Simulation summary

Ba2BiSbO6 [R-3], +1% biaxial strain in the (0001) plane
functional: HSE
calculated E_gap: 2.91 eV

alpha-V2O5 [Pmmn], +4.5% shear strain between [001] and [010]
functional: HSE
remark: doubtful: it relaxed to a cell whose proportions differ from the given one's by over 8%
calculated E_gap: 3.65 eV
measured: unstrained V2O5 (Pmmn): band gap = 2.2 eV (indirect)

Ba2SrIn2As4 [C2/m], +2.4% biaxial strain parallel to (001)
functional: TPSS
remark: doubtful: the gap is so narrow that the bands may be crossed or inverted
calculated E_gap: 0.14 eV

HfCoSi [Pnma], sheared by +3.6% between the [001] and [100] axes
functional: GGA-PBEsol
calculated E_gap: 0.00 eV

ordered Ta0.75Nb0.25Ru [I4/mmm]
functional: HSE
calculated E_gap: 0.00 eV

MnFe6Co [P4/mmm], under uniaxial strain of +1.5% in the [001] direction, other dimensions fixed
functional: GGA-PBEsol
calculated E_gap: 0.00 eV

Ga2SeTe2 [R3m]
functional: BEEF-vdW
calculated E_gap: 0.00 eV
measured: Ga2SeTe2 (defect zincblende with ordered vacancy planes, F-43m): band gap = 1.22 eV (optical transmission and reflectance)

PbZn2SeTe2 [P3m1], external pressure of 2 GPa
functional: HSE
calculated E_gap: 0.50 eV

Ti6Tl2O [Fm-3m]
functional: GGA-PBEsol
remark: doubtful: the gap is so narrow that the bands may be crossed or inverted
calculated E_gap: 0.02 eV

ordered Cs1.5Rb1.5Bi [P3m1]
functional: HSEsol
calculated E_gap: 0.23 eV

GeH4 [I-43m], external pressure of 1 GPa
functional: TPSSh
calculated E_gap: 7.58 eV

CsSbH [C2/m]
functional: r2SCAN50
calculated E_gap: 2.95 eV

La2NiO4 [Cmce]
functional: DFT-LDA
calculated E_gap: 0.00 eV
measured: optical gap = 4.0 eV (for charge-transfer excitations, at an unstated temperature)

PbCd3S4 [Pm]
functional: B3LYP
calculated E_gap: 2.00 eV

Hf3O5 [C2/c]
functional: HSE
remark: doubtful
calculated E_gap: 0.25 eV

Rb2CuAuCl2Br4 [I4/mmm]
functional: GW (G₀W₀@HSE06)
calculated E_gap: 1.40 eV